Computed values

When monoclinic Si3GeCl8 (space group Pm) is calculated with HSE06+D3, the highest Gamma-point phonon wavenumber of the calculated cell is 616.6 cm^-1 and the energy relative to the composition-weighted average of SiCl2 and GeCl2 in their Pnma forms is 1.417 meV atom⁻¹. We ran PET-MAD-S 1.6+D3(BJ) (machine-learned potential) on rhombohedral CsRb2YI6 (space group R3) and found that its C44 is 3.60 GPa, its Poisson's ratio from the Hill-averaged bulk and shear moduli is 0.386, its v_L (polycrystal) is 1.917 km s⁻¹, its polycrystalline transverse sound velocity is 0.827 km s⁻¹ and its Debye temperature Θ_D from the average sound velocity is 74.64 K. When tetragonal Ga2Al3Bi5 (space group I-4m2) (at the lattice parameters of Ga2Al3Sb5) is calculated with PBEsol, the lowest ω_opt(Γ) (< 0 if imaginary) is 12.40 cm^-1. We ran r2SCAN on YZn2Ga2 (space group I4/mmm) and found that its D(E) averaged from about 0.2 eV below to about 0.2 eV above E_F is 0.240 states/eV per atom. When chalcostibite copper antimony disulfide (space group Pnma) is calculated with r2SCAN (remark: without LO-TO splitting), the top zone-centre optical mode is 340 cm^-1. Experimentally, CuSbS2 (chalcostibite, Pnma) has a highest zone-centre phonon of 335 cm⁻¹ (film, Raman). We ran mBJ on GaSb (gallium antimonide) (under +3.6% shear between [001] and [110]) and found that its calculated bandgap energy is 0.6 eV. Measurements on unstrained GaSb (sphalerite, F-43m) find a band gap of 0.72 eV (at Γ). We ran PBEsol on hexagonal Lu2Mg (space group P63/mmc) (at the lattice parameters of Lu2In) and found that its D(E) averaged from about 0.2 eV below to about 0.2 eV above E_F is 1.190 states/eV per atom, its orientationally averaged unscreened plasma frequency is 2.739 eV, its unscreened plasma energy in the basal plane is 2.734 eV, its Drude plasma energy ħω_p along the c axis is 2.747 eV, its (ρλ)_avg over directions is 18.35 10⁻¹⁶ Ω m² and its ρ_0λ within the basal plane is 18.53 10⁻¹⁶ Ω m². We ran MACE-MPA-0 (machine-learned potential) on L12 PtCu3 and found that its highest Gamma-point phonon wavenumber of the calculated cell is 228.4 cm^-1. We ran PBEsol on orthorhombic NiPt3 (space group Pmmm) (at the lattice parameters of NiCu3) and found that its calculated bandgap energy is 0.0 eV. We ran RPA@PBEsol on WPt3 (space group Pm-3m) (remark: doubtful: it includes the strain energy of another functional's geometry) and found that its heat of formation is -0.1 eV atom⁻¹. We ran AM05 on KSr2SbO (space group P4/mmm) and found that its mean atomic volume is 26 Å³ per atom. We ran PET-OMat-S+D3(BJ) (machine-learned potential) on trigonal Cd6Be2Se5Te3 (space group P3m1) and found that its bulk modulus K is 48 GPa. When Ba2SrS3 (space group P-3m1) is calculated with RPA@r2SCAN, the heat of formation is -2.5 eV atom⁻¹. We ran OFR2 on rhombohedral Sc2Rh3Ge (space group R-3m) and found that its D(E) averaged from about 0.2 eV below to about 0.2 eV above E_F is 0.631 states/eV per atom. When monoclinic NaTlCdS2 (space group C2/m) is calculated with PET-OMAD-S (machine-learned potential), the mean atomic volume is 25 Å³ per atom. We ran r2SCAN+D3(BJ) on trigonal Ca2Ga2S5 (space group P-3m1) and found that its mean atomic volume is 22 Å³ per atom. We ran PBEsol on tetragonal Ca2BeN2 (space group I4/mmm) and found that its lowest ω_opt(Γ) (< 0 if imaginary) is 168.8 cm^-1. We ran r2SCAN+rVV10 on trigonal ZrWPtS6 (space group P3m1) and found that its lowest ω_opt(Γ) (< 0 if imaginary) is 25.75 cm^-1. We ran r2SCAN+rVV10 on cubic Cs2KRuH6 (space group Fm-3m) and found that its mean atomic volume is 17 Å³ per atom. We ran r2SCAN on orthorhombic Na2AgBr3 (space group Immm) (remark: doubtful) and found that its hole eff. mass (directional harmonic avg.) is 1.335 m_e. When hexagonal SrPdCd4 (space group P-6m2) is calculated with SCAN+rVV10, the mean atomic volume is 23 Å³ per atom. We ran PET-OMAD-S (machine-learned potential) on tetragonal HfZrRu2As2 (space group P-4m2) and found that its mean atomic volume is 18 Å³ per atom. We ran HSE06 on hexagonal NaGaSi (space group P63/mmc) and found that its calculated bandgap energy is 0.7 eV. When tetragonal HfTiAgCu (space group P4mm) is calculated with r2SCAN, the ρ(300 K) is 19 uOhm cm.